DFT results

PET-OMat-S (machine-learned potential) run on niobium molybdenum nitride (NbMoN2) (P-6m2) finished: elastic constant C44 = 174.7 GPa
DFT (PBEsol) run on K2Be2AsP (P-6m2), neutral antisite beryllium on the arsenic sublattice (Be_As), 24-site supercell finished: mean outward shift of the defect site's first shell of neighbours = 0.015 Å, largest shift of a host atom = 0.015 Å
DFT (PBEsol) run on tantalum molybdenum carbide (TaMoC2) (P-6m2) finished: density of states within about 0.4 eV of the Fermi level = 0.476 states/eV per atom
DFT (r2SCAN) run on CdMgZn2S2Se2 (P2) (remark: doubtful: it includes the strain energy of another functional's geometry) finished: energy of mixing from CdZn3S2Se2 and CdMg3S2Se2 in the Cmm2 structure = 6.235 meV/atom
DFT (PBE) run on In2BrI (C2/m) finished: hole mass (harmonic mean over directions) = 0.236 m_e
PET-OMat-S (machine-learned potential) run on scandium indium nitride (Sc5InN6) (C2/m) (remark: without LO-TO splitting) finished: highest zone-center phonon frequency = 607 cm-1
DFT (r2SCAN) run on MnFeAuAl intermetallic (F-43m), copper atom occupying a gold lattice site (Cu_Au), 1 in every 8 substituted (remark: doubtful: it includes the strain energy of another functional's geometry) finished: substitution energy = 0.40 eV
DFT (PBE) run on orthorhombic MnP (Pnma) finished: net magnetic moment = 0.69 μB/atom; vs measured: saturation moment per atom = 0.645 μB (MnP type, in a saturating field, ferromagnetic state; metamagnetic below 50 K)
DFT (r2SCAN) run on GeHfO4 (P63mc) finished: volume = 25.1 Å³/atom; vs measured: GeHfO4 (I41/a): volume = 10.34 Å³/atom (diffraction)
DFT (PBEsol) run on Al2AsSb (R3m) finished: hole mass (harmonic mean over directions) = 0.170 m_e
DFT (PBEsol) run on NiAgCu2 intermetallic (P4mm) finished: formation energy = 0.11 eV/atom
DFT (r2SCAN) run on hafnium tin oxide (HfSnO4) (Pnc2), (010) surface plane, slab thickness = 7.3 Å finished: ionization energy = 7.95 eV
WC run on InGa2As3 (Imm2), (010) surface, 6.2 Å film finished: electron affinity = 4.87 eV
DFT (PBE) run on ZnSiO3 (R32), neutral missing zinc atom (v_Zn), 40-site supercell finished: mean outward shift of the defect site's first shell of neighbours = 0.061 Å, largest shift of a host atom = 0.375 Å
DFT (r2SCAN) run on post-perovskite CaIrO3 finished: density of states within about 0.4 eV of the Fermi level = 0.531 states/eV per atom, largest spin moment on one atom = 0.000 μB
DFT (PBEsol) run on Cu4IBr3 (P-43m) finished: birefringence (extraordinary less ordinary index) = 0.000
DFT (PBEsol) run on CoNi3Si4 (Pm), Al substituting for Ni (site 2 of 3), under +2% of biaxial strain in the (100) plane (on the ordered crystal's own axes), 16.7% Al finished: lattice constant a = 5.149 Å, lattice constant b = 3.304 Å, lattice constant c = 5.738 Å, mean distance from the doped site to its 10 nearest neighbours = 2.567 Å, change in volume per atom = 2.139 %
WC run on lanthanum manganese ruthenium silicide (LaMnRuSi2) (I-4m2), (100) surface plane, slab thickness = 6.1 Å finished: density of states within about 0.2 eV of the Fermi level = 0.615 states/eV per atom, spin polarisation near the Fermi level = 2.32 %, largest spin moment on one atom = 3.212 μB
HSE06@PBE run on rock-salt NaBr (001), slab thickness = 12.1 Å finished: calculated smallest direct gap = 5.284 eV; vs measured: bulk NaBr (NaCl structure, Fm-3m): band gap = 7.5 eV (approximate value)
DFT (PBEsol) run on tantalum tungsten vanadium phosphide (Ta2WVP4) (P3m1) finished: lattice constant a = 3.228 Å, lattice constant c = 12.90 Å
DFT (PBEsol) run on HgCd2S2Se (P3m1) finished: volume = 26.0 Å³/atom
DFT-LDA run on B2 TaW (110), slab thickness = 4.6 Å (remark: doubtful: it includes the strain energy of another functional's geometry) finished: surface energy = 3.22 J/m2
DFT (PBEsol) run on indium gallium aluminum nitride (In2GaAlN4) (R3m), (11-20) surface plane, slab thickness = 5.0 Å finished: electron affinity = 4.52 eV
PET-OMat-S (machine-learned potential) run on yttrium indium phosphide (YInP2) (R-3m) finished: lowest optical phonon at the zone centre (negative if imaginary) = 84.98 cm⁻¹
DFT (PBE) run on NiAl4 (I4/m), (001) surface, 5.8 Å film finished: surface energy = 1.00 J/m2
MEAM (force field) run on AlN (F-43m), (110) surface, 13.8 Å film finished: surface energy = 1.80 J/m2
MACE-MPA-0 (machine-learned potential) run on YNbO4 (Cmmm) finished: volume = 13.8 Å³/atom; vs measured: YNbO4 (C2/c): volume = 12.22 Å³/atom (diffraction)
DFT-LDA run on Zn2PBr (R3m), sheet, 4 layers finished: cleavage energy = 0.20 J/m2
PBE+D4 run on GaAl4 intermetallic (P-1), neutral interstitial boron (B_i), 35-site supercell finished: density of states within about 0.4 eV of the Fermi level = 0.381 states/eV per atom
DFT-LDA run on HgIn intermetallic (R-3m), neutral missing mercury atom (v_Hg), 32-site supercell finished: density of states within about 0.4 eV of the Fermi level = 0.435 states/eV per atom
MACE-MPA-0 (machine-learned potential) run on cadmium chloride (CdCl2), neutral missing chlorine atom (v_Cl) in a sheet, +0.8% in-plane biaxial strain, 36-atom supercell, Cl-rich conditions finished: formation energy = 2.68 eV
DFT (r2SCAN) run on SnGeSi4N8 (Pm), neutral missing silicon atom (v_Si) (site 1 of 4), 28-site supercell finished: calculated widest gap near the Fermi level = 1.406 eV, calculated gap between filled and empty levels = 0.118 eV